Calculated properties

compound & symmetry & system & functional & result & measured \\
\hline
Cu3Au-type MnNi$_3$ & - & - & LDA & density of electronic states g(E) within roughly 0.2 eV on either side of the Fermi level 1.345 states/eV per atom; spin polarization near the Fermi level 17.09 %; max. atomic spin moment m$_s$ 2.936 Bohr magnetons & ordered moment 3.5 μB (for Mn, neutron diffraction) \\
CoAuIn4 & R-3m & -2.4% biaxial strain in the (10-10) plane & PBE & out-of-plane strain normal to (10$\bar{1}$0) 2.621 % & - \\
SiGe & Ama2 & +1% uniaxial strain along [010] & PBEsol & ΔE vs. the undeformed cell 0.731 meV/atom; tension-positive uniaxial stress 1.085 GPa & - \\
MnP-type NiSi & Pnma, #62 & - & PBE & density of electronic states g(E) within roughly 0.2 eV on either side of the Fermi level 0.247 states/eV per atom & - \\